DFT results

According to PBEsol, CsSrSb in P4/nmm has an energy of formation of -0.81 eV/atom.
According to PBEsol, Ag1 Au1 Ba1 Cu1 Pt2 in Cccm, No. 66 ((1,1) superlattice) has a volume of 19.4 Å³/atom.
According to r2SCAN, Ga1 In3 Pd1 Pt1 in Cmme, No. 67 ((1,1) superlattice) has a mean distance from Pd to its 8 nearest neighbours of 2.731 Å.
At the RPA@r2SCAN level, Co1 Mo2 Rh1 in P4/mmm, No. 123 shows an energy of formation of -0.02 eV/atom.
At the MACE-MPA-0 (machine-learned potential) level, Fe1 Mo1 Ti3 V3 in R3, No. 146 ((1,1) superlattice) shows an elastic Debye temperature of 257.8 K.
At the PET-OMat-S (machine-learned potential) level, IrGe in Pnma shows an energy of formation of -0.32 eV/atom. When it is measured, the formation enthalpy is -66.2 kJ/mol (by direct synthesis calorimetry).
At the r2SCAN level, Co2 Cu6 Ni1 Pt1 in Pm, No. 6 (remark: doubtful: it includes the strain energy of another functional's geometry) shows an energy of formation of 0.02 eV/atom.
At the MGGAC level, K2ScInO4 in P-3m1 (1 + 1 superlattice) shows a hole mass (harmonic mean over directions) of 1.289 m_e and a median energy of the optical transitions of 9.325 eV.